When Ba2Cu4AsSb3 [C222] is calculated with r2SCAN meta-GGA, the lattice constant a is 6.544 Å, the lattice constant b is 6.547 Å and the lattice constant c is 10.62 Å.
We ran GGA-PBEsol on gallium incorporated on the aluminum sublattice (Ga_Al) (5-fold site) in LaPdAgAl₂ [Cmme] (1 in every 12 substituted) and found that its density of states within about 0.4 eV of the Fermi level is 0.671 states/eV per atom.
We ran HSE06 hybrid DFT on AgAuInAlTe₄ [C2] and found that its lattice constant a is 8.892 Å, its lattice constant b is 12.95 Å, its lattice constant c is 6.287 Å, its density is 6.209 g/cm³, its mean distance to the nearest neighbour is 2.699 Å and its mean distance from Ag to its 4 nearest neighbours is 2.783 Å.
We ran SevenNet-l3i5 (machine-learned potential) on BaGe7As10P2 [P-1] and found that its transverse speed of sound in a polycrystal is 1.640 km/s and its elastic Debye temperature is 186.3 K.
When a neutral Xe interstitial in Cs2GeSe4 [P-1] (28-atom cell, from the pure elements) is calculated with r2SCAN meta-GGA, the formation energy is 1.31 eV.
We ran MACE-MPA-0 (machine-learned potential) on Zr₃Ti₂Ir₃ [P6₃/mcm] and found that its bulk modulus is 144 GPa.
When FeAuSb₄(010) surface [P2₁/c] (6.4 Å slab) is calculated with HSE06 hybrid DFT, the computed band gap is 0.00 eV.
We ran BEEF-vdW on Ir₂Ni₁₂CuAg [Cmmm] and found that its density of states within about 0.4 eV of the Fermi level is 1.430 states/eV per atom, its spin polarisation near the Fermi level is -45.24 % and its largest spin moment on one atom is 0.656 μB.
We ran r2SCAN meta-GGA on neutral antisite aluminum on the rhodium sublattice (Al_Rh) in La₂Rh₃Al [R3̄m] (supercell size: 24 atoms) and found that its mean outward shift of the defect site's first shell of neighbours is 0.012 Å and its largest shift of a host atom is 0.268 Å.
We ran GGA-PBEsol on CoCu [R3̄m] and found that its magnetic moment is 0.78 μB per atom.
We ran PET-OMat-S (machine-learned potential) on tantalum incorporated on the titanium sublattice (Ta_Ti) in Zr₂TiGa₂ [C2/m] (1 in every 7 substituted) and found that its substitution energy is 0.41 eV.
When a 2D form of CuC₄N₂H₄Cl₂ [C2/m] (3 monolayers) is calculated with HSE06+D3, the cleavage energy is 0.29 J/m².
We ran GW (G₀W₀@PBE) on BaSrTi₂O₆ [Fm3̄m] and found that its computed band gap is 3.29 eV. As measured, Ba0.5Sr0.5TiO3 (alloy, Pm-3m) has an optical gap of 3.96 eV (film).
When a neutral titanium vacancy (V_Ti) (site 2 of 3) in MnTi₃C₂As₂ [P3m1] (supercell size: 32 atoms) is calculated with r2SCAN meta-GGA, the density of states within about 0.4 eV of the Fermi level is 0.431 states/eV per atom, the spin polarisation near the Fermi level is -13.44 %, the net spin moment of the cell is 8.727 μB and the largest spin moment on one atom is 2.483 μB.
We ran vdW-DF3-opt1 on CaRhZn(110) surface [Pnma] (11.1 Å slab) and found that its work function is 3.50 eV.
We ran HISS on Li₂O [P4₂/mnm] and found that its computed band gap is 5.97 eV. In the lab, Li2O (Fm-3m) shows a band gap of 8.0 eV.
When CrWCN(112̄0) surface [P3m1] (5.6 Å slab) is calculated with SCAN+rVV10 (remark: doubtful: it includes the strain energy of another functional's geometry), the surface energy is 3.44 J/m².
We ran r2SCAN meta-GGA on Ba₂TiMoO₆ [I4/mmm] and found that its lattice constant a is 5.684 Å and its lattice constant c is 8.026 Å.
We ran MACE-MPA-0 (machine-learned potential) on Y5Ag [P4/mmm] and found that its lowest optical phonon at the zone centre (negative if imaginary) is 53.57 cm⁻¹.
We ran r2SCAN meta-GGA on VCu₅Al₂ [Pmmm] and found that its lattice constant a is 4.124 Å, its lattice constant b is 4.124 Å and its lattice constant c is 5.931 Å.
We ran r2SCAN meta-GGA on manganese incorporated on the scandium sublattice (Mn_Sc) in ScAl₂Si₂ [P3̄m1] (16.7% Mn doping) (remark: doubtful: the k-mesh, or the interpolation on it, may be too coarse) and found that its density of states within about 0.4 eV of the Fermi level is 0.312 states/eV per atom.
We ran OFR2 on Ge₃Se₂O₄ [P1] and found that its formation energy is -1.08 eV per atom.
We ran r2SCAN meta-GGA on BaSrAl₄O₈ [P1] and found that its computed band gap is 4.83 eV.
We ran HSEsol on MgZn₂S₂Se(010) surface [Imm2] (11.8 Å slab) and found that its computed band gap is 3.17 eV.